TaC (P-62m, #189) / r2SCAN / calculated band gap: 0.00 eV
TiNi3Rb2F12 (R-3m, #166) / PBE+U / formation energy: -2.92 eV per atom
ThSb2 (P4/nmm, #129), +0.75% biaxial strain parallel to (110) / r2SCAN / lowest optical phonon at the zone centre (negative if imaginary): 47.41 cm⁻¹
Re2Pt2SeTe7 (P3m1, #156) / r²SCAN+rVV10 / formation energy: 0.03 eV per atom
In3P2As (Cm, #8) / r²SCAN+D3(BJ) / calculated smallest direct gap: 0.731 eV
GeSiC2 (P3m1, #156) / LDA (remark: without LO-TO splitting) / highest zone-center phonon: 809 cm⁻¹
Hf2SnSiO8 (I-4m2) / MACE-MPA-0+D3(BJ) (machine-learned potential) / lowest optical phonon at the zone centre (negative if imaginary): 58.01 cm⁻¹
rock-salt MgO, -1.6% biaxial strain parallel to (111) / GLLB-SC / calculated band gap: 8.20 eV; vs expt.: unstrained MgO (Fm-3m): band gap = 7.77 eV (reflectance)